DFT results

H$_{2}$CdO$_{2}$ (No. 164), uniaxially strained by -0.5% along [0001] by HSE06@PBE -> computed bandgap energy 3.21 eV; vs experimental value: H2CdO2 (P-3m1): band gap 4.45 eV (nanostructure, 40 nm, optical absorption)
InGaN$_{2}$ (No. 160) by GGA-PBE (remark: doubtful: the gap is so narrow that the bands may be crossed or inverted) -> computed bandgap energy 0.09 eV; vs experimental value: In0.5Ga0.5N (alloy, wurtzite, P63mc): band gap 1.75 eV (film, 295 K, optical absorption)
SiGe$_{2}$N$_{4}$ (No. 11), +2.25% shear, axes [001] and [010] by HSE06@PBE -> computed bandgap energy 4.24 eV
Ga$_{3}$Al$_{3}$N$_{5}$As (No. 8), (001) in-plane biaxial strain of +2% by r²SCAN -> computed bandgap energy 0.00 eV
Nb$_{2}$W$_{5}$ (No. 12), under biaxial strain of -1.5% in the (010) plane, other dimensions fixed by GGA-PBE -> computed bandgap energy 0.00 eV
LiAuTa2O6 (R3), on the lattice of LiAgTa2O6 by WC -> computed bandgap energy 1.61 eV
Al4SbAs3 (P-43m), -1.5% uniaxial strain along [001] by HSE -> computed bandgap energy 1.34 eV
Ag$_{3}$Sb (No. 25), under biaxial strain of +1.5% in the (001) plane, other dimensions fixed by GGA-PBEsol -> computed bandgap energy 0.00 eV; vs experimental value: unstrained Ag3Sb (phase not stated): band gap 0 eV (metallic, no gap)